Computed values

SrPbGe2O6 [#225] (ε_[111] = +0.75%, uniaxial) was studied in r²SCAN, where its E(ε) − E(0) equals 0.609 meV per atom and its σ (uniaxial, tension positive) equals 2.746 GPa.
Within HSE, wurtz-stannite MgCu2SiSe4 (ε_[010] = -0.5%, uniaxial) is found to have a volume of 22.2 A^3/atom. As measured, unstrained MgCu2SiSe4 (Pmn21) has a volume of 21.98 Å³/atom (293 K, diffraction).
Within HSE, V2Al [I4/mmm] is found to have a bulk modulus K of 166 GPa.
Within WC, Li2MoF6 [#149] (biaxially strained by -1% in the (0001) plane) is found to have a calculated energy gap of 0.00 eV.
K3SeO4F [#215] was studied in PET-OMat-S (machine-learned potential) (remark: without LO-TO splitting), where its highest optical phonon frequency at Γ equals 811 cm-1.
Within GGA-PBEsol, MgAu2F8 [#97] (remark: doubtful) is found to have an effective mass of electrons of 1.65 m0.
ordered HfGa0.75Al0.25 [#25] was studied in PET-OMat-S (machine-learned potential), where its bulk modulus K equals 116 GPa.
C6H5ClN2 [#2] (at a pressure of 2 GPa) was studied in rVV10 (remark: without LO-TO splitting), where its highest optical phonon frequency at Γ equals 3185 cm-1.
ordered Ga0.5Al0.5Te [#187] was studied in rev-vdW-DF2, where its calculated energy gap equals 0.41 eV.
Hf4NiSb [#124] was studied in SevenNet-0 (machine-learned potential), where its wavenumber of the lowest-lying optical phonon at the Brillouin zone centre (negative if imaginary) equals 47.83 cm-1.
Cs5KP2 [P-6m2] was studied in GGA-PBEsol, where its formation enthalpy equals -0.19 eV/atom.
Within WC, LiMnAu2 [#225] (tetrahedral spin order) is found to have a largest on-site spin moment of 3.856 μ_B.
Within GLLB-SC, Ba2GeF8 [C2/m] is found to have a calculated Eg^dir of 9.110 eV.
Within r²SCAN, Ni4AgCu [#38] is found to have a bulk modulus K of 170 GPa.
RuPt4Ni3 [#139] was studied in HSE (remark: doubtful), where its volume equals 14.0 A^3/atom.
Within DD-RSH-CAM, SnClI [#62] is found to have a calculated energy gap of 3.38 eV.